Compound  Space group  Case  Functional  E_vac − E_CBM [eV]  experiment
alpha-germanium selenide  Pnma  two-dimensional structure, 2L  GGA-PBEsol  3.6  GeSe (Pnma): electron affinity = 4.27 eV (ionisation energy less the band gap)
InGaAs2  Pmn21  (100) surface plane, 16.5 Å thick layer  r2SCAN meta-GGA  4.1  -
K2PdO2  Immm  (010) surface plane, 5.3 Å thick layer  r2SCAN meta-GGA  1.2  -
ZnTiAs2S8  C2  two-dimensional structure, 2L  rev-vdW-DF2  5.8  -
HfSn3S8  P-3m1  two-dimensional structure, 2L  rVV10  6.1  -
niobium nitride (NbN)  I41md  (110) surface plane, 5.1 Å thick layer  r2SCAN meta-GGA  2.7  -
SnGe  Pmma  (001) surface plane, 6.3 Å film with H-terminated surfaces  PBE+D3(BJ)  4.4  -
θ-alumina  C2/m  (001) surface plane, 5.5 Å thick layer  r2SCAN meta-GGA  3.0  Al2O3 (amorphous): electron affinity = 3 eV
Hg2ZnTe3  Imm2  (010) surface plane, 20.6 Å thick layer  PBE+D3  4.4  -
2H-WS2  P63/mmc  sheet, 3 layers  PBE0@PBE  3.4  WS2 (R3m): electron affinity = 3.62 eV (film, 1 layer, inverse photoemission with UPS)
BN  Fmm2  sheet, 2 layers  r2SCAN meta-GGA  1.3  BN (cubic, F-43m): electron affinity = -0.3 eV
SnGeN2  Ima2  (010) surface, 7.7 Å film  optB88-vdW  3.7  -